DFT results

Task: estimate the r2SCAN+rVV10 result for Rh₂Pb₃Te₃ (R3̄).
Answer: bulk elastic modulus 76 GPa

Task: estimate the r²SCAN result for EuNbO2N (P4/mmm).
Answer: bulk elastic modulus 206 GPa

Q: What does r2SCAN+rVV10 give for BaCu(CO3)F2 (P63/m)?
A: The bulk elastic modulus is 79 GPa.

Q: What does PBE give for ScGdSi₂ (Pmn2₁)?
A: The bulk elastic modulus is 91 GPa.

Task: estimate the r²SCAN result for RuU₂C₂ (I4/mmm).
Answer: bulk elastic modulus 184 GPa

Q: What does r²SCAN give for Au₂Li₇As₃ (P3m1) (ISPIN = 1)?
A: The bulk elastic modulus is 56 GPa.

Q: What does r²SCAN give for Ni₄CaSi₂ (P4₂/mnm)?
A: The bulk elastic modulus is 152 GPa.

Task: estimate the r2SCAN+rVV10 result for BiZnPd2O6 (Cccm).
Answer: bulk elastic modulus 179 GPa

Task: estimate the r2SCAN+rVV10 result for LiTiF5 (P4/n).
Answer: bulk elastic modulus 30 GPa

Q: What does PBE give for TaRu (P4/mmm)?
A: The bulk elastic modulus is 254 GPa.

Q: What does r²SCAN give for U₄GdN₅ (P2₁/m)?
A: The bulk elastic modulus is 173 GPa.

Measurements on In2O3 (Ia-3) find a bulk modulus of 184 GPa (powder, synchrotron XRD in diamond anvil cell at room temperature).
Q: What does r2SCAN+rVV10 give for In2O3 (Pbcn)?
A: The bulk elastic modulus is 188 GPa.

Q: What does r2SCAN+rVV10 give for V₄SrCs₂O₁₂ (P4/mmm)?
A: The bulk elastic modulus is 57 GPa.

Task: estimate the r²SCAN result for La₂LiHO₃ (Immm).
Answer: bulk elastic modulus 133 GPa

Task: estimate the r2SCAN+rVV10 result for Cr5As3 (Pnma).
Answer: bulk elastic modulus 90 GPa

Task: estimate the PBE result for Zn₂IrOs₃Ru₂ (P6̄m2) (ISPIN = 1).
Answer: bulk elastic modulus 268 GPa

Q: What does PBE give for HfGa3 (I4/mmm)?
A: The bulk elastic modulus is 97 GPa.

Q: What does r2SCAN+rVV10 give for Be₄CaBaN₄ (P4/nbm)?
A: The bulk elastic modulus is 115 GPa.

Q: What does r²SCAN give for FeTiP (Pnma)?
A: The bulk elastic modulus is 188 GPa.

Task: estimate the r²SCAN result for AlCoO₃ (R3̄).
Answer: bulk elastic modulus 263 GPa

Q: What does r²SCAN give for IrAsSe (P2₁3)?
A: The bulk elastic modulus is 168 GPa.

Q: What does r²SCAN give for La2RhIr (Amm2)?
A: The bulk elastic modulus is 87 GPa.

Q: What does r²SCAN give for NiAs-type LaI?
A: The bulk elastic modulus is 44 GPa.

Task: estimate the r²SCAN result for LiCoNiSi (F-43m) (no spin).
Answer: bulk elastic modulus 181 GPa